GeHf2N4 (Pm) was studied in PBE, where its formation energy equals -0.95 eV/atom.

La1 Lu1 O6 Ti2 (P4/mmm, no. 123) was studied in r²SCAN (remark: doubtful: it includes the strain energy of another functional's geometry), where its formation energy equals -3.34 eV/atom.

Co2 Ni1 Si6 (P-3m1, no. 164) (uniaxial strain ε = +2.4% along [0001]) was studied in MACE-MPA-0 (machine-learned potential), where its energy relative to the unstrained cell equals 5.622 meV/atom and its uniaxial stress, positive in tension equals 5.464 GPa.

Co3 Pd1 (P4/mmm, no. 123) was studied in PBEsol, where its volume equals 11.5 Å³/atom.

C1 Hg1 Ni3 (Pm-3m, no. 221) was studied in PBE, where its volume equals 11.7 Å³/atom.

Within PBE, MgCdZn2Se4 (Pm) is found to have a density of 4.683 g/cm³, a mean distance to the nearest neighbour of 2.519 Å, a lattice constant a of 5.904 Å, a lattice constant b of 4.172 Å, a lattice constant c of 8.398 Å and a β of the conventional cell of 90.02 °.

Within HSE06@PBE, ordered Ga0.5Al0.5Se0.75S0.25 (P3m1, no. 156) (at a pressure of 6 GPa) is found to have a calculated smallest direct gap of 2.719 eV.

Within PET-OMat-S (machine-learned potential), Fe6PdPt (P4/mmm) (remark: without LO-TO splitting) is found to have a highest zone-center phonon of 268 cm-1.

C3 Ge3 Si5 Sn1 (P3m1, no. 156) was studied in SCAN, where its calculated band gap equals 0.00 eV.

fluorite-type SrCl2 (Fm-3m, no. 225) was studied in PW91, where its volume equals 29.1 Å³/atom. When it is measured, the volume is 28.23 Å³/atom (diffraction).

Within LDA, GeBiSb3Te7 (P3m1) (-4.5% biaxial strain in the (11-20) plane) is found to have a volume of 28.8 Å³/atom.

S2 Zr1 (Pca21, no. 29) (uniaxial strain ε = +0.75% along [100]) was studied in RPBE, where its calculated smallest direct gap equals 1.216 eV.

Within PBEsol, Cu1 Pt3 (Pmmm, no. 47) (at a pressure of 7.5 GPa) is found to have a density of states within about 0.2 eV of the Fermi level of 1.352 states/eV per atom.

Within PBEsol, TiPtSi (Pnma) (+1% biaxial strain in the (010) plane) is found to have a lattice constant a of 6.365 Å, a lattice constant b of 3.743 Å, a lattice constant c of 7.399 Å, a density of 10.21 g/cm³, a mean distance to the nearest neighbour of 2.474 Å and a shortest distance from Si to its first shell of neighbours of 2.395 Å. Experiment gives TiPtSi (Pnma) a = 6.336, b = 3.802, c = 7.337 Å (powder XRD, on the paper's own axes).

C3 Hf1 Ta1 V1 (P-3m1, no. 164) was studied in PBE, where its calculated band gap equals 0.00 eV.

ordered In0.5Ga0.5N (P3m1, no. 156) (uniaxial strain ε = +0.75% along [1-100]) was studied in PBEsol, where its lattice constant a equals 3.371 Å, its lattice constant c equals 5.492 Å, its density equals 6.564 g/cm³, its mean distance to the nearest neighbour equals 1.994 Å, its shortest distance from In to its first shell of neighbours equals 2.104 Å and its longest distance from In to its first shell of neighbours equals 2.172 Å.